Calculated properties

crystal & space group & method & bulk modulus [GPa] & experiment \\
\hline
Sr2ScF7 & P21/c & r²SCAN+rVV10 & 81 & - \\
tetragonal Ruddlesden-Popper Sr3Hf2O7 & I4/mmm & r²SCAN & 146 & - \\
BaSrNI & R$\bar{3}$m & r²SCAN+rVV10 & 44 & - \\
NaV$_4$O$_8$ & Cm & r²SCAN+U & 100 & - \\
KBa$_4$B$_3$N$_6$ & Im$\bar{3}$m & r²SCAN & 67 & - \\
RbCu$_2$VS$_4$ & Ama2 & r²SCAN & 25 & - \\
MgTi$_4$Co$_5$ & R$\bar{3}$m & r²SCAN & 149 & - \\
tripotassium hydrogen diselenate & C2/c & r²SCAN & 26 & - \\
MnVOF$_5$·4H$_2$O & P2$_1$ & r²SCAN+U+rVV10 & 22 & - \\
Al$_5$As$_2$PSe$_3$ & Pmm2 & r²SCAN & 54 & - \\
scheelite hafnium germanate & - & r²SCAN+rVV10 & 244 & bulk modulus 242 GPa \\
K2Zn(SO4)2·6H2O & P21/c & r²SCAN+U+rVV10 & 31 & - \\
Na$_4$AgCl$_5$ & Immm & r²SCAN+rVV10 & 33 & - \\
Al$_6$Ge$_5$ & R$\bar{3}$c & r²SCAN+rVV10 & 76 & - \\
Heusler Co$_2$MnGe & - & r²SCAN & 213 & - \\
terbium orthoferrite & Pnma & r²SCAN+U & 196 & bulk modulus 181 GPa (orthorhombic perovskite, powder, synchrotron XRD in diamond anvil cell) \\
TiFeSi & P$\bar{6}$2m & r²SCAN & 159 & - \\
ordered Mg$_{0.5}$Zn$_{0.5}$Te$_{0.5}$Se$_{0.5}$ & R3m & r²SCAN+rVV10 & 51 & - \\
Cd2ZnS3 & Cmc21 & r²SCAN & 66 & - \\
ordered Mg$_{0.5}$Zn$_{0.5}$O & P3m1 & r²SCAN & 137 & - \\
KBaBiO$_4$ & P4/nmm & r²SCAN & 73 & - \\
ilmenite-type sodium metabismuthate & - & r²SCAN & 68 & - \\
ZrW$_7$ & Im$\bar{3}$m & r²SCAN & 281 & - \\
DyNiAl$_2$ & Cmcm & r²SCAN & 99 & - \\